Formula, Symmetry, System, Method, Computed band gap [eV], measured
monoclinic Ca2NbN3 (calcium niobium nitride), "C2/c, no. 15", -, HSE, 2.09, -
hexagonal Pt2Te (platinum telluride), "P6_3/mmc, no. 194", "(0001) face, 17.4 Å slab", mBEEF, 0.00, -
tetragonal lanthanum vanadate(001), "I4_1/a, no. 88", 11.9 Å slab, r2SCAN+D3(BJ)-ATM, 3.36, "bulk LaVO4 (monoclinic monazite, P21/c): band gap 3.5 eV (powder)"
monoclinic intermetallic Pt6Ag5, "C2/m, no. 12", -, HSE, 0.00, -
orthorhombic intermetallic Pd5Au, "Cmmm, no. 65", -, HSE, 0.00, -
trigonal SnPb2SeTe2(11-20), "P3m1, no. 156", 8.9 Å slab, HISS+SOC, 1.12, -
rhombohedral metallic rhodium(0001), "R-3m, no. 166", 4.4 Å slab, HSE, 0.00, "bulk Rh (phase not stated): band gap 0 eV (a metal, no gap)"
monoclinic intermetallic Pd2Au8Ag, "C2/m, no. 12", -, LDA, 0.00, -
cubic calcium fluoride(311), "Fm-3m, no. 225", 6.5 Å slab, SG4, 6.29, bulk CaF2 (Fm-3m): band gap 12.0 eV (298 K)
Ta2Rh2In, -, "(001) film, about 8 Å thick (on the ordered crystal's own axes), with Nb for the outermost Ta", PBEsol+DMFT, 0.00, -
BaRa3F8, Pm-3m, -, HSE, 7.99, -
SrMn2Ge2, Fmmm, -, HSE, 0.00, -